First-principles data

trigonal NiCu₅Al₄ (P3m1), point defect Sn_{Al} (site 1 of 4), 25% Sn doping
functional: HSE06
remark: doubtful
total spin magnetic moment of the cell: 1.208 Bohr magnetons
highest spin moment of any atom: 1.191 Bohr magnetons

hexagonal Ta₂RuAl₃(10-10) (P6₃/mmc), film 13.3 angstroms in thickness
functional: r2SCAN+SOC
remark: doubtful: it includes the strain energy of another functional's geometry
surface energy per unit area: 2.00 J m-2

hexagonal CaAu₃Zn₃(0001) (P6₃/m), film 4.2 angstroms in thickness
functional: r²SCAN
surface energy per unit area: 0.87 J m-2

α-CuAlBr₄
functional: HSE06
calculated min. direct gap: 4.037 eV
measured: optical gap = 4.39 eV (powder, diffuse reflectance onset)

BaSrPdGa (R3m), (11-20) surface, 6.7 Å film
functional: MACE-MPA-0 (machine-learned potential)
surface energy per unit area: 0.47 J m-2

TlPS3 (Immm), (110) surface, 5.1 Å film
functional: HSE06
calculated min. direct gap: 3.061 eV

tetragonal SrLa₂Sn₂(100) (P4/mbm), film 13.5 angstroms in thickness
functional: HISS
remark: doubtful: it includes the strain energy of another functional's geometry
surface energy per unit area: 1.10 J m-2

monoclinic Nb₂Mo₂C₃ (C2/m), point defect Sc_{Nb}, substitution level 1/8
functional: HSE06
substitution energy: -0.81 eV

tetragonal ScZr₄In₅ (P4/mmm)
functional: PET-OMat-S (machine-learned potential)
bulk modulus B: 86 GPa

monoclinic Pb₇Se₆Te (C2/m)
functional: LDA
electron effective mass m*: 0.12 mₑ

tetragonal BaGa₃Si (I4mm)
functional: HSE12s
D(E) averaged from about 0.4 eV below to about 0.4 eV above E_F: 0.213 states/eV per atom

cubic V₄AlSe₈(001) (F-43m), film 10.1 angstroms in thickness
functional: r²SCAN
EA: 5.13 eV

orthorhombic RbB₂NbO₆ (Pmn2₁), point defect Mo_{Nb}, substitution level 1/4
functional: PBEsol
calculated largest energy gap near the Fermi level: 2.586 eV
calculated HOMO-LUMO gap: 0.272 eV

trigonal In₂GaPSb₂(11-20) (P3m1), film 4.4 angstroms in thickness
functional: PBEsol
surface energy per unit area: 0.41 J m-2

orthorhombic CaY₂Au₂CuIn₃ (Amm2)
functional: r2SCAN+SOC
remark: doubtful: it includes the strain energy of another functional's geometry
formation energy: -0.76 eV per atom

Zr5Ge3N (P63/mcm), C substituting for N, 1 in 4
functional: r²SCAN
a-axis length: 8.002 Å
lattice parameter c: 5.683 Å
⟨d_NN⟩ (dopant site, 6-fold coordination): 2.337 Å
relative change in mean atomic volume: 0.566 %